DFT results

When tetragonal La<sub>2</sub>W<sub>4</sub>SiGe<sub>3</sub>C<sub>2</sub> in I4mm (+1.6% uniaxial strain along [110]) is calculated with rev-vdW-DF2, the near-Fermi-level density of states (DOS, window half-width ≈ 0.4 eV) is 0.452 states/eV per atom.

We ran DD-r2SCANH on trigonal Ce<sub>2</sub>N<sub>2</sub>Se in P-3m1 and found that its theoretical smallest valence-to-conduction band gap at the same k-point is 1.736 eV.

When orthorhombic LaCuGaAl<sub>2</sub> in Imm2 is calculated with DFT-PBEsol, the enthalpy of formation is -0.50 eV/atom.

When tetragonal WRuIr<sub>2</sub> in I-4m2 is calculated with DFT (r2SCAN), the near-Fermi-level density of states (DOS, window half-width ≈ 0.2 eV) is 0.680 states/eV per atom and the mean Fermi speed is 4.949 10⁵ m/s.

When tetragonal silicon diselenide in P4<sub>2</sub>/mnm is calculated with DFT (r2SCAN), the density is 4.665 g/cm3, the avg. NN distance r<sub>NN</sub> is 2.379 Å, the unit-cell parameter a is 6.152 Å, the lattice parameter c is 3.499 Å and the average distance from the Se site to its 3 nearest neighbors is 2.499 Å. In experiments on SiSe2 (Ibam), the density is 3.65 g/cm³.

When tetragonal BaZnGaSi<sub>2</sub> in I-4m2 is calculated with hybrid DFT (HSE06), the theoretical E<sub>gap</sub> is 0.00 eV.

We ran DFT (LDA) on CuAu-ordered copper indium diselenide (+3% biaxial strain in the (001) plane) and found that its atomic volume is 24.5 Å³ per atom. In the lab, unstrained CuInSe2 (I-42d) shows a volume of 24.29 Å³/atom (diffraction).

We ran DFT-PBEsol on Zn2Cd2Se2TeS in P1 and found that its enthalpy of formation is -0.57 eV/atom.

We ran PBEsol+DMFT on trigonal BaLaPd<sub>2</sub>Ga<sub>2</sub> in P-3m1 and found that its largest paramagnetic-state d-shell local moment at long times is 0.000 μ_B, its maximum equal-time d-shell moment is 0.690 μ_B and its mass enhancement factor is 1.005.

We ran MACE-MPA-0 (machine-learned potential) on Hf4RhZn in P4/mmm (remark: without LO-TO splitting) and found that its top zone-centre optical mode is 161 1/cm.

We ran DFT (LDA) on Ti2SnS5Se in P3m1 and found that its atomic volume is 19.4 Å³ per atom.

When Pt2SSe3 in Cm (at 4 GPa) is calculated with r2SCAN+D3(BJ), the atomic volume is 18.6 Å³ per atom.

We ran DSH+SOC on monoclinic KNaCdS<sub>2</sub> in P2/c (on the lattice of KAgCdS2) and found that its theoretical E<sub>gap</sub> is 3.29 eV.

When trigonal Zr<sub>3</sub>S<sub>2</sub>Se<sub>2</sub>Te<sub>2</sub> in P3m1 is calculated with hybrid DFT (HSE06), the near-Fermi-level density of states (DOS, window half-width ≈ 0.2 eV) is 0.105 states/eV per atom.

When RbLiZnF6 in P312 is calculated with BEEF-vdW, the atomic volume is 16.8 Å³ per atom.

When PbCl2-type calcium fluoride is calculated with r2SCAN+D4, the E − E<sub>fluorite</sub> is 31.61 meV per atom.

We ran N12 on tetragonal Cu<sub>2</sub>YGaSe<sub>4</sub> in I-42m (remark: doubtful) and found that its conduction-band effective mass is 0.36 m₀.

When tetragonal KRbH<sub>2</sub>F<sub>4</sub> in I422 is calculated with DFT-PBEsol, the Voigt–Reuss–Hill shear modulus is 12.01 GPa, the modulus of elasticity (Hill average) is 31.24 GPa, the elastic stiffness constant C<sub>11</sub> is 42.82 GPa, the elastic stiffness constant C<sub>12</sub> is 24.43 GPa and the elastic stiffness constant C<sub>13</sub> is 14.26 GPa.

We ran M06-SX on Zn2OCl2 in P-3m1 and found that its theoretical smallest valence-to-conduction band gap at the same k-point is 3.565 eV.

We ran DFT (r2SCAN) on cubic HfTa<sub>3</sub>P<sub>4</sub> in Pm-3m and found that its theoretical E<sub>gap</sub> is 0.00 eV.

When trigonal TiHfAu in P-3m1 is calculated with DFT (r2SCAN), the ρλ product along [001] is 13.89 10⁻¹⁶ Ω m².

We ran DFT (r2SCAN) on cubic Ca<sub>5</sub>Mg<sub>3</sub>Si<sub>4</sub> in P-43m and found that its frequency of the highest optical mode at Γ in the computed cell is 291.1 1/cm and its E<sub>mix</sub> (ref. Mg<sub>2</sub>Si and Ca<sub>2</sub>Si, both Fm-3m) is 4.566 meV per atom.

We ran Stillinger-Weber (force field) on tetragonal ordered ZnS<sub>0.5</sub>Se<sub>0.5</sub> in I-42d (+1% biaxial strain in the (110) plane, other dimensions held) and found that its wavenumber of the lowest-lying optical phonon at the Brillouin zone centre (negative if imaginary) is 121.5 1/cm.

When tetragonal HfAgGa<sub>2</sub> in P4/mmm is calculated with DFT (r2SCAN), the ρλ product along [001] is 10.43 10⁻¹⁶ Ω m².

When monoclinic Al<sub>2</sub>S<sub>2</sub>ClBr in Cm is calculated with r2SCAN+D4, the theoretical E<sub>gap</sub> is 3.86 eV.

When aluminum antimonide (+2.25% shear strain between [110] and [001]) is calculated with EV93, the theoretical E<sub>gap</sub> is 1.37 eV. In experiments on unstrained AlSb (cubic, F-43m), the band gap is 1.62 eV (298 K).

When Hf4Nb4Ni3Pd in I4mm is calculated with HISS, the near-Fermi-level density of states (DOS, window half-width ≈ 0.4 eV) is 0.603 states/eV per atom.

We ran r2SCAN+D3(BJ) on monoclinic In<sub>5</sub>GaAsPSb<sub>4</sub> in Cm and found that its E<sub>mix</sub> (ref. In<sub>5</sub>GaAs<sub>2</sub>Sb<sub>4</sub> and In<sub>5</sub>GaP<sub>2</sub>Sb<sub>4</sub>, both Cm) is 0.007 meV per atom.

When monoclinic ordered NiTe<sub>0.25</sub>S<sub>0.75</sub> in Pm (-0.75% uniaxial strain along [100]) is calculated with rVV10, the near-Fermi-level density of states (DOS, window half-width ≈ 0.2 eV) is 0.791 states/eV per atom, the E<sub>strain</sub> is 0.237 meV per atom and the stress along the uniaxial loading direction (positive for tension) is -0.588 GPa.

We ran DFT-PBEsol on cubic IrRu<sub>7</sub> in Fm-3m (on the lattice of IrPt7) and found that its near-Fermi-level density of states (DOS, window half-width ≈ 0.2 eV) is 1.146 states/eV per atom.

We ran hybrid DFT (HSE06) on tetragonal Mg<sub>2</sub>Sc<sub>2</sub>Si<sub>2</sub>O in I4/mmm and found that its theoretical E<sub>gap</sub> is 0.00 eV.

We ran hybrid DFT (HSE06) on orthorhombic potassium calcium bromide in Cmcm (-0.75% biaxial strain in the (001) plane) (remark: without LO-TO splitting) and found that its top zone-centre optical mode is 212 1/cm.